Computed values

We ran SevenNet-l3i5+D3(BJ) (machine-learned potential) on tetragonal In₄GaAs₅ (I-4) and found that its formation energy is -0.20 eV/atom.

We ran LDA on tetragonal MoSiC₂ (P-4m2) (pressure: 2.5 GPa) and found that its density of states within about 0.2 eV of the Fermi level is 0.674 states/eV per atom and its mean Fermi velocity is 3.918 10⁵ m/s.

We ran optB88-vdW on trigonal InGaP₂ (P3m1) and found that its formation energy is -0.27 eV/atom.

We ran PBEsol on rhombohedral CdAlSbTe (R3m) and found that its theoretical band gap is 0.95 eV.

We ran GLLB-SC on tetragonal CuAlTe₂ (I-42d) (uniaxial [001] strain of -0.75%) and found that its hole mass (harmonic mean over directions) is 0.336 m_e.

We ran PBEsol+DMFT on hexagonal V₄ZnC₂As (P-6m2) (uniaxial [11-20] strain of +1.5%) and found that its largest lasting moment of a d shell in the paramagnet is 0.153 μB, its largest instantaneous moment of a d shell is 1.815 μB and its mass enhancement of the quasiparticles is 1.223.

We ran optPBE-vdW on Cu6InSn (P-6m2) (+1.5% biaxial strain in the (0001) plane) and found that its theoretical band gap is 0.00 eV.

We ran PBEsol on tetragonal LiNbPt₂ (P4/mmm) and found that its bulk modulus is 153 GPa.

We ran HSE06 on Mg5Ag6Pb (Immm) and found that its formation energy is -0.18 eV/atom.

We ran MACE-MPA-0 (machine-learned potential) on Co2Pt2PdNi (P4mm) (-1.5% biaxial strain in the (001) plane) and found that its energy relative to the unstrained cell is 4.582 meV/atom and its mean in-plane stress, positive in tension is -3.843 GPa.

When monoclinic C₈H₁₂ (C2/c) (pressure: 4 GPa) is calculated with HSE06+D3(BJ), the volume is 6.6 Å³/atom. Experiment gives C8H12 (C2/c) at ambient pressure a volume of 7.89 Å³/atom (133 K, diffraction).

When triclinic MnPd₄Ni (P-1) is calculated with HSE06 (remark: doubtful: it includes the strain energy of another functional's geometry), the formation energy is -0.37 eV/atom.